Computed values

Formula & Space group & System & experiment & Theory & Result \\
\hline
monoclinic Bi3La4Se & P2/c & - & - & r2SCAN+rVV10 & elongation of the Wulff shape 1; flatness of the equilibrium crystal habit 1.01; average surface energy of the equilibrium crystal shape 0.638 J/m²; E_f of a 5 nm nanoparticle -1.329 eV per atom; Wadell sphericity of the Wulff polyhedron 0.81 \\
monoclinic Mn5O8 & C2/m & - & - & r2SCAN+U & magnetization 0.00 T; min(E_non-FM) − E_FM -1 meV per magnetic atom \\
orthorhombic CuGe4Hf2 & Cmcm & - & - & r2SCAN & shear modulus μ 80 GPa; Young's modulus of elasticity 199 GPa \\
full-Heusler Co2GaHf & - & - & - & r2SCAN & lowest antisite pair formation energy 2.22 eV \\
monoclinic MgO48Sr7Ta16 & Cm & - & - & r2SCANh & calculated bandgap energy 4.76 eV \\
cubic Cu3Sb4Sm3 & I-43d & magnesium atom occupying a copper lattice site (Mg_Cu) & - & the study of a defect (r2SCAN, against HSE06's band edges) & formation energy of the defect with the Fermi level at mid-gap, under growth conditions that favour it 1.76 eV \\
monoclinic Ga2La8O19Ti2 & Pm & - & - & r2SCAN & magnetic moment per atom 0.00 μ_B/atom \\
monoclinic Ba4O7Y2 & P2_1/c & - & - & r2SCAN & shear modulus μ 25 GPa; Young's modulus of elasticity 68 GPa \\
orthorhombic GeS4Si & I222 & (0 1 0) surface & - & r2SCAN & surface energy per unit area 0.04 J/m² \\
CsAlO2 & Fd-3m & - & volume 16.60 Å³/atom (diffraction) & HSE06+D3 & atomic volume 16.4 Å³/atom \\
FeCo2Al4 & I4/mmm & - & - & r2SCAN & calculated density 5.13 g/cc; signed distance to the hull of all other phases (positive above) 91 meV atom⁻¹; atomization energy per atom 4.39 eV per atom; DOS at E_F 0.21 per eV per atom \\
tetragonal In4S3Sb & I4/mmm & - & - & r2SCAN+rVV10 & calculated density 6.00 g/cc; signed distance to the hull of all other phases (positive above) 104 meV atom⁻¹; atomization energy per atom 3.30 eV per atom; DOS at E_F 0.35 per eV per atom \\
K4BeAs2 & R-3m & - & volume 34.33 Å³/atom (diffraction) & HSE06+D3 & atomic volume 31.9 Å³/atom \\
tetragonal Mg16OS7Te8 & I-4 & - & - & HSEsol & atomic volume 26.0 Å³/atom \\
chalcopyrite As2CdSi & - & - & formation enthalpy -74.5 kJ/mol, or -0.193 eV/atom & r2SCANh & formation energy per atom -0.22 eV per atom \\
Cd2TeSe & I-42d & (102) surface & - & the study of adsorption in HSE06+D4 (starting from r2SCAN+rVV10's structures) & O* adsorption energy ΔE_ads (hybrid DFT, HSE06+D4) 2.32 eV; S* adsorption energy ΔE_ads (hybrid DFT, HSE06+D4) 0.59 eV; E_ads(O) − E_ads(S) (HSE06+D4) 1.733 eV \\
monoclinic Ga2Ge2O7 & C2/c & - & - & r2SCAN & shear modulus μ 55 GPa; Young's modulus of elasticity 141 GPa \\
cubic CoSSb & P2_13 & - & density 7.08 g/cm³ (ullmannite type, high-pressure modification, 298 K, X-ray density) & r2SCAN+rVV10 & calculated density 7.21 g/cc; atomization energy per atom 4.01 eV per atom \\
TlLuTe2 & R-3m & (0001) surface & - & r2SCAN+rVV10 & ionization energy 3.73 eV \\
Eu7GdEr8Te16 & R-3m & - & - & r2SCAN+rVV10 & calculated density 7.89 g/cc; signed distance to the hull of all other phases (positive above) 5 meV atom⁻¹; DOS at E_F 0.43 per eV per atom \\
triclinic Bi12FeO28Ta3 & P1 & - & - & r2SCAN & atomic volume 14.6 Å³/atom \\
wolframite-type O4ScTa & P2/c & - & - & a search for hops corrected in HSE06 (with a learned potential, which alone relaxed some or all structures) & HSE06 3D percolation barrier for interstitial H migration 1.173 eV \\
rhombohedral Ag8BiTe6 & R-3 & neutral silver monovacancy (V_Ag) & - & r2SCAN+rVV10 & total magnetic moment change ΔM upon vacancy formation 0.00 μB \\
AlB2-type HfB2 & P6/mmm & (11-22) surface & HfB2 (P6/mmm): work function 3.85 eV & r2SCAN & work function 3.92 eV \\
B8 BaO & - & - & BaO (halite type, Fm-3m): density 6.02 g/cm³; BaO (rock salt, Fm-3m): cohesive energy 235 kcal/mol, or 5.095 eV per atom & r2SCAN & calculated density 6.19 g/cc; signed distance to the hull of all other phases (positive above) 15 meV atom⁻¹; atomization energy per atom 5.17 eV per atom \\
monoclinic Bi3O7W & C2 & - & - & r2SCAN+rVV10 & formation energy per atom -1.64 eV per atom \\
TbDy & P-6m2 & (0001) surface & - & r2SCAN & NH3 adsorption energy ΔE_ads in the molecular state from r2SCAN -0.86 eV \\
Nb16Al4C12O & P63/mmc & no spin & - & r2SCAN & calculated bandgap energy 0.00 eV \\
orthorhombic Rh5Ru & Cmmm & - & - & r2SCAN & magnetic moment per atom 0.00 μ_B/atom \\
orthorhombic Ge2Mg6Si & Immm & - & - & r2SCAN & compression modulus 57 GPa \\
orthorhombic PtSc & Pnma & - & - & r2SCAN & lowest antisite pair formation energy 2.61 eV \\
orthorhombic Cs2Cu2Te4Ti & C222 & - & - & HSE06 & calculated bandgap energy 1.56 eV \\